Simulation summary

| Crystal | Symmetry | Case | Theory | Result | observed |
|---|---|---|---|---|---|
| CdI2-type HfSe<sub>2</sub> | - | (0001) plane strained biaxially by -0.75% | SevenNet-0+D3(BJ) (machine-learned potential) | atomic volume 23.9 Å³/atom | - |
| Na2SnWO6 | R-3 | +1.5% biaxial strain in the (0001) plane | DFT-PBEsol | perpendicular strain ε<sub>⊥</sub> along the (0001) normal -1.090 % | - |
| rhombohedral V<sub>2</sub>Ti<sub>2</sub>HfN<sub>5</sub> | R3m | (0001) plane strained biaxially by -1.6% | DFT-PBE | perpendicular strain ε<sub>⊥</sub> along the (0001) normal 1.316 % | - |
| CoFe | Cmmm | - | DFT-PBEsol | net magnetization 2.18 μB/atom | CoFe (Pm-3m): net moment = 2.42 μB/atom (at room temperature, by vibrating sample magnetometry, on an annealed powder) |